C20H14N2O8 (P-1), P = 2 GPa / HSE06+D3(BJ) / theoretical band gap E_g: 2.48 eV
Mo1 Se2 (P-6m2) / HSE06+D3 / theoretical band gap E_g: 1.85 eV [experiment: Mo1 Se2 (P-6m2): optical gap = 1.63 eV (film, 1 layer, 8 K, photoluminescence)]
IrRhZnAl (F-43m) / HSE06 / theoretical band gap E_g: 0.00 eV
La3 Mg2 Sn1 (Cmmm), +2.4% axial strain along [010] at fixed cross-section / HSE06 / theoretical band gap E_g: 0.00 eV
B4 Re1 U1 (Cmmm) / HSE06 / theoretical band gap E_g: 0.00 eV
Ta5Ag3 (C2/m) / TPSS / theoretical band gap E_g: 0.00 eV
Cr1 O6 Sr2 Ta1 (I4/m) / r2SCANh (remark: not the ground state) / theoretical band gap E_g: 3.36 eV
Sb3 Te4 (P63/m) / HSEsol / theoretical band gap E_g: 0.00 eV
Ba3 Bi4 Cu2 Mg2 (P-3m1) / PBE0 / theoretical band gap E_g: 1.07 eV
Ca1 F1 O1 (C2/m) / mBEEF / theoretical band gap E_g: 4.61 eV
Pb3Sn2HgS6 (C2/m) / HSE06 / theoretical band gap E_g: 0.71 eV
α-ruthenocene (C10H10Ru), [100]–[001] shear strain: +4.5% / HSE06+D3 / theoretical band gap E_g: 5.17 eV